Simulation summary

We ran r²SCAN+rVV10 on MgC2O4Cl2 [C2, no. 5] and found that its average volume per atom is 20.1 A^3/atom.
When Cs2LuBr5 (cesium lutetium bromide) [Pnma, no. 62] is calculated with HSEsol, the average volume per atom is 37.4 A^3/atom.
We ran r²SCAN+rVV10 on Y7As3Te3Cl6 [Cm] and found that its average volume per atom is 30.3 A^3/atom.
When NaAgCu2Se2 (sodium silver copper selenide) [P4mm, no. 99] is calculated with DFT-r2SCAN, the average volume per atom is 18.0 A^3/atom.
We ran DFT-r2SCAN on TiTa2B4 (titanium tantalum boride) [Immm, no. 71] and found that its average volume per atom is 10.1 A^3/atom.
We ran r²SCAN+U on Mn3O4(OH)2 [Cm, no. 8] and found that its average volume per atom is 8.7 A^3/atom.
Experimentally, K3VO4 (I-42m) has a volume of 17.82 Å³/atom (diffraction). When K3VO4 (potassium orthovanadate) [Fmm2, no. 42] (spin-unpolarized) is calculated with DFT-r2SCAN, the average volume per atom is 17.4 A^3/atom.
We ran DFT-r2SCAN on HoClF2 [P42/mnm, no. 136] and found that its average volume per atom is 21.1 A^3/atom.
We ran r²SCAN+rVV10 on Na6BiH2Br [P63/mmc, no. 194] and found that its average volume per atom is 21.1 A^3/atom.
When PtP4F12 [I-43m, no. 217] is calculated with r²SCAN+D4, the average volume per atom is 15.6 A^3/atom.
We ran r²SCAN+rVV10 on K3Pt4Ge2 (potassium platinum germanide) [P-62m, no. 189] and found that its average volume per atom is 25.8 A^3/atom.
When the Nb-Co compound Nb2Co7 [Fmmm, no. 69] is calculated with DFT-r2SCAN, the average volume per atom is 12.2 A^3/atom.